Simulation summary

formula	symmetry	experimental value	theory	result
tetragonal LuZr2Pt2	P42/mnm, no. 136	-	DFT-r2SCAN	magnetization M 0.03 μB per atom
MgF2·5H2O	P-1	-	r2SCAN+D3	volumetric mass density 1.71 g/cc; E_hull (compound itself excluded from the hull) 27 meV atom⁻¹
monoclinic La2CuNiO6	C2/m, no. 12	-	r2SCAN+U	volumetric mass density 7.22 g/cc; E_hull (compound itself excluded from the hull) 24 meV atom⁻¹; D(E_F) 0.10 per eV per atom
monoclinic Cs2TaNbO6	C2/m, no. 12	-	DFT-r2SCAN	computed minimum vertical gap between the valence and conduction bands 3.68 eV
cubic sodium iodide	F-43m, no. 216	NaI (Fm-3m): volume = 33.90 Å³/atom (diffraction)	DFT-HSE06	volume 45.4 Å3/atom
tetragonal LaVRu4Ge3	I4mm, no. 107	-	DFT-r2SCAN	volumetric mass density 9.19 g/cc; atomisation energy per atom 5.63 eV per atom; D(E_F) 0.518 per eV per atom
trigonal rubidium hexafluorostannate	P-3m1, no. 164	-	r2SCAN0	computed minimum vertical gap between the valence and conduction bands 9.51 eV; volumetric mass density 4.49 g/cc; E_hull (compound itself excluded from the hull) -71 meV atom⁻¹
cubic LiLuMgAg	F-43m, no. 216	-	DFT-r2SCAN	volumetric mass density 6.43 g/cc; atomisation energy per atom 2.76 eV per atom; D(E_F) 0.91 per eV per atom